1. L12 Ni$_3$Ge, P = 4 GPa: SCAN mean Fermi velocity 1.703 10⁵ m/s
2. InTe (indium(II) telluride) (P6$_3$/mmc): PBE+D3(BJ) (remark: doubtful) mean Fermi velocity 7.126 10⁵ m/s
3. SrHg$_2$ (P6/mmm): DFT-LDA (remark: doubtful) mean Fermi velocity 5.995 10⁵ m/s
4. TaSiCSn (Pmm2): DFT (PBEsol) mean Fermi velocity 3.833 10⁵ m/s
5. CdSnS$_2$ (P4mm): DFT-LDA mean Fermi velocity 3.951 10⁵ m/s
6. Al$_2$Cu (P4/mmm): r2SCAN+rVV10 (remark: doubtful) mean Fermi velocity 10.93 10⁵ m/s
7. SrSi2 (P6/mmm): r2SCAN meta-GGA mean Fermi velocity 6.585 10⁵ m/s
8. Ag$_2$CuAl (P3m1), uniaxial [11$\bar{2}$0] strain of +1.6%: DFT-LDA (remark: doubtful) mean Fermi velocity 9.092 10⁵ m/s
9. wüstite (iron monoxide), (001)-plane biaxial strain: +2%: DFT-LDA mean Fermi velocity 3.069 10⁵ m/s, largest spin moment on one atom 3.401 μB, energy relative to the unstrained cell 3.359 meV/atom, mean in-plane stress, positive in tension 3.603 GPa [lab value: FeO (Fm-3m): ordered moment = 4.03 μB (for Fe, for the composition Fe₀.₉₉O, at 8 K, by neutron diffraction, on a powder)]
10. Ag (metallic silver) (Fm$\bar{3}$m): r2SCAN meta-GGA mean Fermi velocity 14.68 10⁵ m/s, shear modulus (Hill average) 29.78 GPa, Young's modulus (Hill average) 81.60 GPa, elastic constant C11 125.5 GPa, elastic constant C12 93.93 GPa, elastic constant C44 45.49 GPa [lab value: shear modulus = 30.3 GPa (fcc), Young's modulus = 75.8 GPa (298 K), C11 = 120 GPa (fcc, single crystal, 298 K), C12 = 90.7 GPa (fcc, single crystal, 298 K), C44 = 46 GPa (fcc, single crystal)]
11. GdIn$_3$ (Pm$\bar{3}$m): DFT (PBEsol) (remark: doubtful) mean Fermi velocity 5.511 10⁵ m/s, spin polarisation near the Fermi level -11.62 %
12. Cd$_3$Al (P4/mmm), lattice fixed to that of Ga$_3$Al: DFT (PBE) (remark: doubtful) mean Fermi velocity 11.71 10⁵ m/s
13. β-Pd$_3$Mg (Pm$\bar{3}$m): DFT (PBE) (remark: doubtful) mean Fermi velocity 3.486 10⁵ m/s
14. LiGa3 (Pm-3m): rev-vdW-DF2 (remark: doubtful) mean Fermi velocity 11.73 10⁵ m/s
15. Cu$_3$Sn (P$\bar{6}$m2): PBEsol+D3 (remark: doubtful) mean Fermi velocity 7.489 10⁵ m/s
16. IrCu (R$\bar{3}$m), C2/m symmetry prior to optimization: DFT (PBEsol) mean Fermi velocity 3.788 10⁵ m/s
17. CuGa (P4/mmm): PBEsol+D3(BJ) (remark: doubtful) mean Fermi velocity 10.00 10⁵ m/s
18. Cu3Au-type PtCu$_3$: r2SCAN meta-GGA (remark: doubtful) mean Fermi velocity 5.817 10⁵ m/s
19. ZrHfN2 (P-6m2): DFT (PBEsol) (remark: doubtful) mean Fermi velocity 4.692 10⁵ m/s
20. NiAs-type manganese monotelluride: AM05 mean Fermi velocity 2.971 10⁵ m/s, largest spin moment on one atom 4.028 μB [lab value: ordered moment = 4.62 μB (for Mn, at 2 K, by neutron diffraction, on a single crystal)]
21. ordered Hg$_{0.75}$Zn$_{0.25}$ (Pm$\bar{3}$m): r2SCAN meta-GGA (remark: doubtful) mean Fermi velocity 12.46 10⁵ m/s
22. CsCl-type cobalt monoaluminide, P = 2.5 GPa: DFT (PBE) (remark: doubtful) mean Fermi velocity 2.974 10⁵ m/s
23. Ta$_2$ZnSn (Pmmm), (001)-plane biaxial strain: +0.8%: DFT (PBE) (remark: doubtful) mean Fermi velocity 4.366 10⁵ m/s
24. Heusler MnFe$_2$Al (Fm$\bar{3}$m), lattice fixed to that of MnFe$_2$Si: DFT-LDA mean Fermi velocity 1.154 10⁵ m/s, largest spin moment on one atom 1.860 μB
25. CeMg (Pm$\bar{3}$m), uniaxial [001] strain of +0.8%: DFT (PBEsol) mean Fermi velocity 0.919 10⁵ m/s, energy relative to the unstrained cell 0.107 meV/atom, uniaxial stress, positive in tension 0.130 GPa
26. PbSnCTe (R3m): rVV10 mean Fermi velocity 3.358 10⁵ m/s
27. RuPtPdNi (Pmmm), +1.5% [001]/[010] shear strain: PW91 (remark: doubtful) mean Fermi velocity 2.845 10⁵ m/s
28. full-Heusler FeCo$_2$Si, (001)-plane biaxial strain: +1%: WC mean Fermi velocity 2.566 10⁵ m/s, largest spin moment on one atom 2.699 μB [lab value: unstrained FeCo2Si (L2_1 full Heusler, Fm-3m): ordered moment = 2.6 μB (for Fe, 300 K, XMCD at L2)]
29. B2 CuPd (Pm$\bar{3}$m): revPBE mean Fermi velocity 3.733 10⁵ m/s
30. VSe (vanadium(II) selenide) (P6$_3$/mmc), lattice fixed to that of VP: DFT (PBE) (remark: doubtful) mean Fermi velocity 3.767 10⁵ m/s
31. MgGePBi (R3m), uniaxial [1$\bar{1}$00] strain of +1.6%, laterally clamped: PBE+D3(BJ) mean Fermi velocity 8.339 10⁵ m/s
32. CsCl-type HfPt: DFT (PBE) (remark: doubtful) mean Fermi velocity 6.324 10⁵ m/s